{"compound": "zinc-blende ZnS", "system": "-0.75% uniaxial deformation along [111]", "observed": "unstrained ZnS (F-43m): volume = 19.78 Å³/atom (diffraction)", "method": "MACE-MPA-0 (machine-learned potential)", "volume [Å³/atom]": 20.1}
{"compound": "Ni₂C", "space_group": "#140", "method": "GGA-PBE", "volume [Å³/atom]": 8.9}
{"compound": "fluorite-type cobalt disilicide", "space_group": "#225", "system": "under 8 GPa pressure", "observed": "CoSi2 (Fm-3m) at ambient pressure: volume = 12.87 Å³/atom (diffraction)", "method": "r²SCAN", "volume [Å³/atom]": 12.1}
{"compound": "rock-salt yttrium monoselenide", "space_group": "#225", "system": "-1% (001) biaxial strain", "observed": "unstrained YSe (Fm-3m): volume = 23.19 Å³/atom (diffraction)", "method": "r²SCAN", "volume [Å³/atom]": 23.4}
{"compound": "VZn3", "space_group": "Pm-3m", "system": "at 4 GPa", "observed": "VZn3 (Pm-3m) at ambient pressure: volume = 14.24 Å³/atom (diffraction)", "method": "GGA-PBEsol", "volume [Å³/atom]": 13.0}
{"compound": "hcp cadmium", "space_group": "#194", "observed": "volume = 21.59 Å³/atom (diffraction)", "method": "r2SCAN+rVV10", "volume [Å³/atom]": 21.5}
{"compound": "boron antimonide", "space_group": "#216", "method": "LDA", "volume [Å³/atom]": 17.5}
{"compound": "AlB2-type ZrB2", "space_group": "P6/mmm", "system": "-2.4% biaxial strain in the (11-20) plane", "observed": "unstrained ZrB2 (P6/mmm): volume = 10.18 Å³/atom (diffraction)", "method": "PET-OMat-S (machine-learned potential)", "volume [Å³/atom]": 9.9}
{"compound": "3C-silicon carbide", "space_group": "#216", "system": "-0.8% uniaxial deformation along [110]", "observed": "unstrained SiC (F-43m): volume = 10.35 Å³/atom (diffraction)", "method": "GFN1-xTB (tight binding)", "volume [Å³/atom]": 11.2}
{"compound": "wurtzite aluminum nitride", "system": "under 4.5 GPa pressure", "observed": "AlN (P63mc) at ambient pressure: volume = 10.43 Å³/atom (diffraction)", "method": "GGA-PBEsol", "volume [Å³/atom]": 10.2}
{"compound": "hexagonal close-packed ruthenium", "system": "under 4.5 GPa pressure", "observed": "Ru (P63/mmc) at ambient pressure: volume = 13.55 Å³/atom (diffraction)", "method": "EAM (force field)", "volume [Å³/atom]": 13.5}
{"compound": "SiGe", "space_group": "#164", "system": "+3% (0001) biaxial strain", "method": "SCAN", "volume [Å³/atom]": 22.4}